Calculated properties

* Nb$_{8}$Co$_{4}$SnSb$_{3}$ in Cm, No. 8, -3.6% (100) biaxial strain: PBEsol+DMFT calculated bandgap energy 0.00 eV
* Ba$_{2}$YZrO$_{6}$ in C2/m, No. 12: SCAN density of states within about 0.2 eV of the Fermi energy 1.027 states/eV per atom
* CaPdSe₂O₆ in C2/c: SevenNet-l3i5 (machine-learned potential) minimum optical phonon frequency ω$_{min}$ at the Γ point (imaginary modes negative) 47.21 cm-1
* Pb$_{4}$SrTe$_{5}$ in R-3m, No. 166, +1.6% (0001) biaxial strain: DFT (r2SCAN) hole eff. mass (directional harmonic avg.) 0.206 m0, strain energy per atom 3.233 meV/atom, mean in-plane stress (negative in compression) 0.911 GPa
* SnPb2Si13 in P-42m, +1.2% biaxial strain in the (001) plane: M06-SX calculated lowest direct band-gap energy E$_{dir}$ 0.205 eV
* ordered Nb$_{0.5}$Ta$_{1.5}$C in C2/m, No. 12: DFT (PBEsol) volume 13.7 Å3/atom
* AgSmSe$_{2}$ in R-3m, No. 166, lattice fixed to that of NaSmSe$_{2}$: mBEEF magnetic moment 1.25 Bohr magnetons per atom
* YNiAu$_{4}$ in F-43m, No. 216: SevenNet-l3i5 (machine-learned potential) volume 19.5 Å3/atom
* CrMnPt$_{6}$ in P4/mmm, No. 123: DFT (PBEsol) volume 14.5 Å3/atom
* ZnO in P3m1: BLYP volume 12.6 Å3/atom; vs experiment: ZnO (P63mc): volume = 11.90 Å³/atom (293 K, diffraction)
* Sc$_{5}$SiTe$_{4}$ in I4/m, No. 87: PET-OMAD-S (machine-learned potential) enthalpy of formation -1.16 eV per atom
* NiPtGe2 in P21/m, on the lattice of CoNiGe2: DFT (r2SCAN) density of states within about 0.2 eV of the Fermi energy 0.191 states/eV per atom